Computed values

hexagonal Ca6La3Os in P63/mmc, No. 194 / r2SCAN / volumetric mass density 3.51 g/cm^3 / cohesive energy per atom 3.29 eV atom⁻¹
tetragonal BaMn2P2 in I4/mmm, No. 139, transition: Néel / PBE force theorem / Curie–Weiss temperature from the magnetic force theorem -3110 K
PCl9 in C2 / r2SCAN+D4 / ΔEf -0.55 eV atom⁻¹
trigonal strontium digermanide / r2SCAN / magnetic moment 0.00 μ_B/atom
orthorhombic RuCl2F2 in Cmmm, No. 65 / r2SCAN+rVV10 / cell volume per atom 17.4 Å³/atom
monoclinic CuSe2O5 (copper diselenite) in C2/c, No. 15 / PBE / cell volume per atom 16.2 Å³/atom; vs expt.: volume 13.97 Å³/atom (292 K, diffraction)
cubic GdRh6InB2 in Fm-3m, No. 225 / r2SCAN / cell volume per atom 14.3 Å³/atom
orthorhombic Rb2Ag2SiTe4 in Ibam, No. 72 / r2SCAN, of the electrons alone, at long wavelengths / refractive index n 2.483 / refractive index anisotropy (Δn) 0.305
orthorhombic Y2Co2Al in Immm, No. 71, nonmagnetic calculation / r2SCAN / volumetric mass density 5.84 g/cm^3 / cohesive energy per atom 4.49 eV atom⁻¹ / total DOS at the Fermi energy 0.85 per eV per atom
tetragonal BaLa2MnSe5 in I4/mcm, No. 140 / r2SCAN+rVV10 / theoretical smallest direct gap 1.31 eV
tetragonal NaAlC4 in P42/nnm, No. 134 / r2SCAN / ΔEf 0.27 eV atom⁻¹
trigonal CaEuBe3O5 in P3, No. 143 / r2SCAN (remark: the magnetic order is undecided) / magnetic moment 0.70 μ_B/atom
orthorhombic La2SeS2 in Pnma, No. 62 / DD-r2SCANH with spin-orbit coupling / theoretical band gap Eg 1.94 eV
orthorhombic EuAg in Pnma, No. 62 / PBE / magnetic moment 3.60 μ_B/atom
trigonal CaAl2Si2 in P-3m1, No. 164 / r2SCAN+rVV10 / magnetic moment 0.00 μ_B/atom
tetragonal RbClF2 in P4/mmm, No. 123 / r2SCAN+rVV10 / magnetic moment 0.00 μ_B/atom
triclinic Ag2RhO2(AsO4) in P-1, No. 2 / r2SCAN / volumetric mass density 6.24 g/cm^3 / decomposition energy ΔEd (compound minus competing phases) 96 meV/atom / cohesive energy per atom 3.85 eV atom⁻¹
monoclinic La3Sn2Si in C2/c, No. 15 / r2SCAN / cell volume per atom 30.2 Å³/atom
MoCl3 in C2/c / r2SCAN+rVV10 / volumetric mass density 3.71 g/cm^3 / decomposition energy ΔEd (compound minus competing phases) -87 meV/atom / cohesive energy per atom 3.75 eV atom⁻¹; vs expt.: MoCl3 (phase not stated): density 3.74 g/cm³
Ca2InTaO6 in I4/m / r2SCAN / volumetric mass density 6.17 g/cm^3 / decomposition energy ΔEd (compound minus competing phases) 67 meV/atom / cohesive energy per atom 6.07 eV atom⁻¹
monoclinic SiP2 (silicon diphosphide) in C2, No. 5 / r2SCAN+rVV10 / magnetic moment 0.00 μ_B/atom
monoclinic MnCl2·2H2O in C2/m, No. 12 / r2SCAN+U+rVV10 / magnetic moment 0.00 μ_B/atom
Na3AsF6 in C2/m, compare: mixture / PBEsol against the same mixture / formation energy with respect to competing phases (PBEsol) 37 meV/atom
tetragonal RbCu2O3 in I41/amd, No. 141 / r2SCAN / magnetic moment 0.00 μ_B/atom
tetragonal EuHO in P4/nmm, No. 129, U: 5, valence: 3 / r2SCAN+U, with Eu³⁺ and U = 5 eV / r2SCAN+U energy of the highest occupied 4f state -5.2 eV / bottom of the unoccupied 4f states (r2SCAN+U) 0.7 eV
orthorhombic MgS2O7 (magnesium pyrosulfate) in Cmcm, No. 63 / r2SCAN / cell volume per atom 13.4 Å³/atom
monoclinic CuC4N3 in C2/c, No. 15 / r2SCAN+rVV10 / cell volume per atom 13.5 Å³/atom
K2CaC4 in P42/nnm / r2SCAN / magnetic moment 0.00 μ_B/atom
orthorhombic Si(NH3)H3I in Pmn21, No. 31 / PBE+D3 / cell volume per atom 13.5 Å³/atom
orthorhombic K2MnP2O7 in Pmmn, No. 59 / r2SCAN+U / theoretical smallest direct gap 3.06 eV
trigonal La2C6Sb in P-3m1, No. 164 / r2SCAN+rVV10 / cell volume per atom 15.9 Å³/atom
rhombohedral In(OH)3 (indium hydroxide) in R3c, No. 161, compare: structure / LDA against the same structure / total energy in the local density approximation minus that of the lower structure in the attempt's report 77 meV/atom